Computed values

| Crystal | Space group | System | Method | Remark | Result | experiment |
|---|---|---|---|---|---|---|
| Zr3Sn3N8 | R-3m | on the lattice of Zr3Ge3N8 | vdW-DF-cx | - | calculated electronic band gap 1.79 eV | - |
| GeBi2Te4 | - | atomically thin sheet | PBE | - | calculated electronic band gap 0.96 eV | - |
| W3TaS4Se4 | P3m1 | +1.6% biaxial strain in the (0001) plane, other dimensions held | PBE+D3(BJ) | - | density of states within about 0.4 eV of the Fermi energy 0.193 states/eV per atom; energy relative to the unstrained structure 7.331 meV atom⁻¹; average in-plane stress (tensile positive) 3.919 GPa | - |
| CoAl | R-3m | - | PBE | - | density of states within about 0.2 eV of the Fermi energy 0.873 states/eV per atom; Fermi-surface average of vF 3.441 10⁵ m/s; spin polarization near the Fermi level -37.40 %; largest on-site spin moment 0.721 Bohr magnetons | - |
| MnFe5Co | Cm | - | MEAM (force field) | - | arithmetic mean of the Voigt and Reuss shear moduli 78.57 GPa; VRH Young's modulus 205.0 GPa | - |
| L10 NiCu | P4/mmm | - | r2SCAN | - | lowest Γ-point phonon frequency excluding acoustic modes (imaginary reported as negative) 197.8 1/cm | - |
| CrSi | P63/mmc | no spin | PBE | - | average volume per atom 16.3 Å3/atom | CrSi (P213): volume 12.33 Å³/atom (diffraction) |
| WZr3Te8 | Imm2 | on the lattice of WMo3Te8 | optB88-vdW | - | calculated electronic band gap 0.00 eV | - |
| NaSbF6 | Fm-3m | - | PBEsol | - | average volume per atom 18.4 Å3/atom | volume 17.13 Å³/atom (diffraction) |
| Ba2AlNbO6 | Fm-3m | - | PBEsol | - | average volume per atom 12.6 Å3/atom | - |
| Ge2Sb2Te5 | Cm | -3% uniaxial strain along [001] | r2SCAN | - | average volume per atom 31.3 Å3/atom | - |
| Hf | Fm-3m | - | PBEsol | - | C44 67.33 GPa | - |
| ZnCr2O4 | Fd-3m | +1.2% biaxial strain in the (001) plane | PBEsol | not the ground state | total magnetic moment per atom 0.86 μ_B/atom | - |
| Heusler YAu2In | - | - | WC | doubtful: it includes the strain energy of another functional's geometry | formation energy -0.75 eV/atom | - |
| CuSn3O4 | - | atomically thin sheet, +6% uniaxial strain in its plane, at right angles to a shortest lattice vector | revPBE | - | calculated electronic band gap 0.00 eV | - |
| LiAlBiNbO6 | Pm | - | PBEsol | - | formation energy -2.40 eV/atom | - |
| α-Si3N4 | - | - | PET-OMat-S+D3(BJ) (machine-learned potential) | - | formation energy -1.28 eV/atom | formation enthalpy -828.7 kJ/mol (powder, 298.15 K, fluorine combustion calorimetry) |
| Pt3TeSe5 | P31m | +3% uniaxial strain along [11-20] | rev-vdW-DF2 | - | lattice parameter along the a axis 6.650 Å; lattice constant c 4.968 Å; mass density 9.492 g/cc; average nearest-neighbor distance 2.562 Å; smallest first-neighbour distance of selenium 2.545 Å; longest Se bond length in the first coordination shell 2.600 Å | - |
| TiVW2N2 | C2221 | -1% biaxial strain in the (001) plane | r2SCAN | - | density of states within about 0.4 eV of the Fermi energy 0.398 states/eV per atom; energy relative to the unstrained structure 4.342 meV atom⁻¹; average in-plane stress (tensile positive) -5.922 GPa | - |
| InP | - | +1% biaxial strain in the (001) plane | PBEsol | - | mass density 4.748 g/cc; average nearest-neighbor distance 2.549 Å; smallest first-neighbour distance of phosphorus 2.549 Å; longest P bond length in the first coordination shell 2.549 Å; out-of-plane strain normal to (001) -1.128 % | unstrained InP (zincblende, F-43m): density 4810 kg/m³ (298 K) |
| Cd2PCl | R3m | on the lattice of Cd2AsCl | PBE+D3(BJ) | - | C44 6.66 GPa; ν (Hill average) 0.327 | - |
| NaSrSn2O6 | Cmmm | - | LDA | - | density of states within about 0.2 eV of the Fermi energy 0.623 states/eV per atom | - |
| Ca2Cr2O5 | Pbam | - | PBEsol | not the ground state | largest on-site spin moment 2.172 Bohr magnetons | - |
| ordered Cd0.5Zn0.5O | P3m1 | - | PBE | - | bulk elastic modulus 103 GPa | - |